r2SCAN run on BaZnC₄N₄ (P2/c, no. 13) finished: calculated lowest direct bandgap = 5.37 eV
HSEsol run on BiSr₃O₃Br₃ (P31m, no. 157) finished: calculated E_gap = 4.42 eV
r2SCAN run on ScIrH (P4/mmm) finished: total magnetic moment per atom = 0.00 μB per atom
r2SCAN+rVV10 run on Cs2MgI4 (I4/mmm) finished: average volume per atom = 45.0 Å^3/atom
r2SCAN+rVV10, from the elastic constants run on Al₃AsO₆ (R-3, no. 148) finished: longitudinal sound velocity vl (polycrystalline average) = 6.04 km/s, S-wave velocity VS of the polycrystalline aggregate = 3.54 km/s, elastic Debye temperature = 423 K
r2SCAN run on BaSe₃ (P-42₁m, no. 113) finished: density = 5.36 g/cm³, energy above the convex hull of competing phases = -20 meV per atom, cohesion energy = 3.65 eV per atom [measured: density 5.52 g/cm³ (BaS3 type, X-ray powder diffraction)]
PBE+U run on elpasolite CeNaCs₂F₆ finished: εs = 12.9
r2SCAN run on CrCuSrS₃ (Cmcm, no. 63) finished: heat of formation = -1.29 eV per atom
r2SCAN+U run on Sc₂Co₂Ba₄O₁₁ (R-3m, no. 166) finished: total magnetic moment per atom = 0.00 μB per atom
r2SCAN+rVV10 run on IrTeBr (C2/m, no. 12) finished: heat of formation = -0.30 eV per atom
PBE run on MgBaSiSe₄ (Ama2, no. 40) finished: total magnetic moment per atom = 0.00 μB per atom
r2SCAN run on PdI₂Br (C2, no. 5) finished: total magnetic moment per atom = 0.00 μB per atom
HSE06 under pressure (with r2SCAN+rVV10's cells and pressures) run on Ba2LaGaTe5 (Cmc21) finished: HSE06 volume deformation potential of the minimum direct band gap = 1.79 eV
r2SCAN run on VTiSr₂O₆ (P4/mmm, no. 123) finished: average volume per atom = 11.6 Å^3/atom
r2SCAN+U run on CoNiO₂ (R-3m, no. 166) finished: K0 = 203 GPa
r2SCAN run on MgHfF6 (Fm-3m) finished: electronic contribution to the dielectric constant from r2SCAN = 1.93
PBE run on NiCo₂B₃ (P2₁/m, no. 11) finished: average volume per atom = 7.9 Å^3/atom
r2SCAN run on Fe₂Ca₂SbO₈ (C2, no. 5) finished: heat of formation = -2.14 eV per atom
r2SCAN run on AlNiSc (Cmcm, no. 63) finished: total magnetic moment per atom = 0.00 μB per atom
r2SCAN run on K₂CO₃ (C2/c, no. 15) finished: average volume per atom = 20.1 Å^3/atom [measured: K2CO3 (P21/c): volume 15.71 Å³/atom (diffraction)]
r2SCAN+U fit to orders run on MnNi₂O₄ (Cmmm, no. 65), transition: Curie finished: Weiss temperature θ from a fit to spin-configuration energies = -212 K
HSE06 run on TiCa₂O₄ (Fd-3m, no. 227) finished: calculated E_gap = 5.69 eV
r2SCAN+rVV10 run on PdCs₂I₂Cl₄ (I4/mmm, no. 139) finished: density = 4.43 g/cm³, energy above the convex hull of competing phases = -28 meV per atom, cohesion energy = 2.94 eV per atom
r2SCAN run on GaCa (Cmcm, no. 63) finished: density = 3.54 g/cm³, energy above the convex hull of competing phases = -4 meV per atom, cohesion energy = 3.00 eV per atom, electronic DOS g(EF) = 0.44 per eV per atom